Computed values

In2GaTe3 (P-3m1), (0001) plane strained biaxially by +2%, remaining dimensions unchanged
functional: HSE06
N(E) within ~0.2 eV of EF: 0.400 states/eV per atom

Rb2PtSe2 (Immm)
functional: HSE06
calculated band gap: 2.05 eV

Ga2At3 (I4_1/amd), +1.5% equibiaxial strain in (110)
functional: r2SCAN
remark: without LO-TO splitting
highest phonon wavenumber at q = 0 (without LO–TO splitting): 106 cm⁻¹

Au2Ag5 (C2/m)
functional: AM05
remark: doubtful: it includes the strain energy of another functional's geometry
enthalpy of formation: -0.03 eV/atom

aluminium telluride (Al2Te3) (I4_1md)
functional: r²SCAN+D3(BJ)-ATM+SOC
calculated smallest direct gap: 2.128 eV
measured: Al2Te3 (hexagonal, P63mc): band gap 2.2 eV

Ca2Zn3CdGa2Al2 (C2)
functional: r2SCAN
V/N: 19.8 Å3/atom

SrZn2P2 (I4/mmm)
functional: SCAN
enthalpy of formation: -0.71 eV/atom

PdAl2 (P-62m)
functional: PBEsol
V/N: 15.0 Å3/atom

CaScTeSe (R3m)
functional: PET-OMat-S (machine-learned potential)
lowest optical phonon frequency at Γ (imaginary shown as negative): 115.5 cm⁻¹

lithium gallium sulfide (LiGaS2) (I-42d)
functional: PET-OMat-S+D3(BJ) (machine-learned potential)
elastic tensor component C44: 36.30 GPa
Poisson's ratio (Voigt–Reuss–Hill average): 0.294
longitudinal sound speed in the polycrystalline material: 5.194 km/s
transverse sound velocity vt of the polycrystalline aggregate: 2.804 km/s
ΘD (elastic): 346.3 K

TaTiW3 (I4mm)
functional: SevenNet-l3i5 (machine-learned potential)
V/N: 16.4 Å3/atom

Mg3In2Se6 (R3)
functional: DD-RSH-CAM
calculated band gap: 2.36 eV

Ca4SeTe3 (Cmmm), -3% uniaxial deformation along [010]
functional: SevenNet-l3i5 (machine-learned potential)
E(ε) − E(0): 6.697 meV per atom
axial stress under uniaxial loading (tensile positive): -2.424 GPa

Ni2CuAl3 (Cmmm), at a pressure of 10 GPa
functional: PET-OMat-S (machine-learned potential)
remark: without LO-TO splitting
highest phonon wavenumber at q = 0 (without LO–TO splitting): 369 cm⁻¹

hawleyite (cadmium sulphide), -0.75% uniaxial deformation along [111]
functional: GW (G₀W₀@HSE06)
calculated band gap: 2.48 eV
measured: unstrained CdS (sphalerite, F-43m): band gap 2.42 eV (298 K)

Pt8Cu (I4/mmm)
functional: PBEsol
V/N: 14.7 Å3/atom

zinc-blende ZnS (F-43m), -0.5% biaxial strain in the (111) plane
functional: PBEsol on HSE06 bands + SOC
300 K electron mobility averaged over x, y and z: 456.3 cm²/Vs
mean electron mobility in the plane of strain at 300 K: 452.5 cm²/Vs
300 K electron mobility, perpendicular to the plane of strain: 463.8 cm²/Vs
μp at 300 K (isotropic average): 47.88 cm²/Vs
μp (∥ strained plane, avg., 300 K): 56.51 cm²/Vs
component of the hole mobility tensor normal to the strained plane at 300 K: 30.60 cm²/Vs
measured: ZnS (cubic, -43m, F-43m): electron mobility 165 cm²/(V s) (300 K, undoped); unstrained ZnS (cubic, F-43m): hole mobility 0.001 m²/(V s) (298 K)

Cs4Ag2TaNbSe8 (F222)
functional: HSE06
reciprocal of the direction-averaged inverse hole effective mass: 1.376 m_0
maximum phonon frequency at Γ (simulation cell): 321.2 cm⁻¹
alloy formation enthalpy from the Fddd parent compounds Cs2AgNbSe4 and Cs2AgTaSe4: 0.025 meV per atom

Mo3IrPt2 (P4/mmm)
functional: rev-vdW-DF2
enthalpy of formation: -0.30 eV/atom

3R-silver indium oxide, -3% uniaxial deformation along [11-20]
functional: PBEsol
V/N: 14.4 Å3/atom
measured: unstrained AgInO2 (R-3m): volume 14.63 Å³/atom (diffraction)

Sc4TiO8 (C2/m), -0.75% equibiaxial strain in (010)
functional: DD-r²SCANH
calculated band gap: 5.23 eV

Sc2FeRuIn2 (Amm2), +1.2% uniaxial strain along [100]
functional: PBEsol
V/N: 17.3 Å3/atom

rock-salt cadmium selenide, at a pressure of 1 GPa
functional: PBEsol
remark: without LO-TO splitting
highest phonon wavenumber at q = 0 (without LO–TO splitting): 106 cm⁻¹
measured: CdSe (wurtzite, P63mc) at ambient pressure: zone-centre TO phonon 172 cm⁻¹ (E1 (E perpendicular to c))

Rb2HgSiSe4 (I-42m)
functional: PBEsol
remark: without LO-TO splitting
highest phonon wavenumber at q = 0 (without LO–TO splitting): 391 cm⁻¹